At the DFT (r2SCAN) level, NaLi2KI4 (space group I-42m, No. 121) shows a volume of 42 Å³ per atom. According to EV93, Ba2SiGeO6 (space group P21, No. 4) has a mean electronic relative permittivity of 3.029 and a long-wavelength refractive index (mean over directions) of 1.740. At the rVV10 level, Co2NiSi3 (space group C2/m, No. 12) shows a calculated band gap of 0.0 eV. According to HISS+SOC, Mg2AlSn (space group I4/mmm) has a density of states within about 0.2 eV of the Fermi level of 0.346 states/eV per atom and a mean Fermi velocity of 13.88 10⁵ m/s. According to PET-OMAD-S (machine-learned potential), In4GaSb5 (space group Imm2, No. 44) (biaxially strained by -1.2% in the (001) plane) (remark: without LO-TO splitting) has a highest zone-center phonon of 202 cm⁻¹. According to DFT (PBEsol), WMo3N4 (space group P3m1, No. 156) has a volume of 12 Å³ per atom. According to LAK, Nb2WAu2 (space group I4/mmm, No. 139) has a volume of 18 Å³ per atom. According to DFT-LDA, Zr2RuAl3 (space group R-3m, No. 166) has a formation energy of -0.6 eV per atom. At the OFR2 level, Ti6AlSi (space group P-6m2, No. 187) shows a density of states within about 0.2 eV of the Fermi level of 0.715 states/eV per atom. At the evGW@r²SCAN level, Al5P3As2 (space group R3m, No. 160) shows a calculated smallest direct gap of 3.198 eV. At the CHGNet 0.3.0 (machine-learned potential) level, NaLiH4O2BrI (space group Pm, No. 6) (at a pressure of 4 GPa) shows a volume of 14 Å³ per atom. At the rVV10 level, AsSeCl (space group P3m1, No. 156) (biaxially strained by +3% in the (0001) plane) shows a lowest optical phonon at the zone centre (negative if imaginary) of 83.04 cm⁻¹. According to PBEsol+DMFT, hexagonal MnPtGa has a largest lasting moment of a d shell in the paramagnet of 3.729 μB and a largest instantaneous moment of a d shell of 3.850 μB. According to DFT-LDA, calcite LuBO3 (space group R-3c, No. 167) has a volume of 11 Å³ per atom. As measured, LuBO3 (R-3c) has a volume of 11.31 Å³/atom (diffraction). According to rVV10, Th3S3H3IBr2 (space group Cm, No. 8) (remark: without LO-TO splitting) has a highest zone-center phonon of 1134 cm⁻¹. At the SevenNet-l3i5 (machine-learned potential) level, SrFe2O6 (space group P-31m, No. 162) (in the SrRu2O6 lattice) shows a lowest optical phonon at the zone centre (negative if imaginary) of 97.92 cm⁻¹. At the DFT (r2SCAN) level, Cd4HgTe5 (space group R3m, No. 160) (shear strain of +3% between the [11-20] and [0001] directions) (remark: without LO-TO splitting) shows a highest zone-center phonon of 157 cm⁻¹. According to RS-DDH, Rb2TaSBr5 (space group I4mm, No. 107) has a calculated smallest direct gap of 3.954 eV. According to DFT (PBEsol), Mn2W (space group C2/m, No. 12) (remark: without LO-TO splitting) has a highest zone-center phonon of 282 cm⁻¹. According to hybrid DFT (HSE06), Mo4GaGe (space group P4/mmm, No. 123) has a density of states within about 0.2 eV of the Fermi level of 0.575 states/eV per atom. According to DFT (r2SCAN), HfTi5Mo2Ga4 (space group C2/m) has a lowest optical phonon at the zone centre (negative if imaginary) of 82.98 cm⁻¹. At the DFT (PBEsol) level, ScTaO4 (space group C2/m) shows a bulk modulus of 174 GPa. At the r²SCAN+SOC level, Hf2ZrRh (space group P4/mmm, No. 123) (-0.8% uniaxial strain parallel to [110]) shows a density of states within about 0.2 eV of the Fermi level of 0.875 states/eV per atom, a mean Fermi velocity of 3.453 10⁵ m/s, an energy relative to the unstrained cell of 0.484 meV/atom and a uniaxial stress, positive in tension of -1.061 GPa. At the rev-vdW-DF2 level, Cs2PtCl2Br2 (space group Pmm2) (-1% biaxial strain in the (001) plane) shows a volume of 39 Å³ per atom.